According to DFT-r2SCAN, Nb₄C₂BiAs [P6̄m2] has a volume per atom of 15.5 Å^3/atom. According to r2SCAN+U, Y2BiPuO8 [Cmmm] has a volume per atom of 14.5 Å^3/atom. When MgP4O6Cl10 (P-1) is measured, the volume is 23.18 Å³/atom (diffraction). At the r2SCAN+rVV10 level, MgP₄O₆Cl₁₀ [P1̄] shows a volume per atom of 22.2 Å^3/atom. According to DFT-r2SCAN, CaNi6P4 [P-6m2] has a volume per atom of 12.2 Å^3/atom. According to r2SCAN+U+rVV10, K2MoBr5Cl [C2] has a volume per atom of 30.1 Å^3/atom. According to DFT-r2SCAN, Na₂HoYS₄ [P2/m] has a volume per atom of 22.5 Å^3/atom. According to DFT-r2SCAN, Mg₆Au₅Zn [Immm] has a volume per atom of 17.5 Å^3/atom. At the DFT-r2SCAN level, Sc₇Ir₂S₂ [Imm2] shows a volume per atom of 19.4 Å^3/atom. According to DFT-r2SCAN, CaMg₂In₉ [P4/mmm] has a volume per atom of 24.8 Å^3/atom. At the r2SCAN+U+rVV10 level, TlCuHgCl₅ [C2/c] shows a volume per atom of 26.5 Å^3/atom. According to DFT-r2SCAN, Co₂Ni₆Cu₃ [R3̄m] has a volume per atom of 10.8 Å^3/atom. According to r2SCAN+U, Sr₂MnAsO₆ [I4/m] has a volume per atom of 11.5 Å^3/atom. At the DFT-r2SCAN level, Sc₆PSe₃S₂ [C2/m] shows a volume per atom of 19.3 Å^3/atom. According to DFT-r2SCAN, CsCaCuF6 [Imma] has a volume per atom of 16.4 Å^3/atom. According to r2SCAN+rVV10, CsCeHgBr₆ [P312] has a volume per atom of 41.0 Å^3/atom. At the r2SCAN+rVV10 level, RbTlZn2Br6 [C2/c] shows a volume per atom of 35.1 Å^3/atom. According to DFT-r2SCAN, Hf6Co7Ga16 [Fm-3m] has a volume per atom of 14.6 Å^3/atom. Measurements on FeNbO4 (C2/m) find a volume of 12.11 Å³/atom (diffraction). According to r2SCAN+U, FeNbO4 [C2/m] has a volume per atom of 12.8 Å^3/atom. According to DFT-r2SCAN, Zr5Fe4Rh [P4/mmm] has a volume per atom of 16.9 Å^3/atom. According to DFT-r2SCAN, CoPt₅Bi [P4/mmm] has a volume per atom of 17.3 Å^3/atom. At the DFT-r2SCAN level, La2YSnC [P4/mmm] shows a volume per atom of 26.9 Å^3/atom. At the DFT-r2SCAN level, La₃RuIn₃Ge₂ [P6̄2m] shows a volume per atom of 24.7 Å^3/atom. According to r2SCAN+rVV10, Na₂HgIn₂Cl₆ [C2/m] has a volume per atom of 29.1 Å^3/atom. At the DFT-r2SCAN level, GaSiP3 [Pnma] shows a volume per atom of 18.2 Å^3/atom.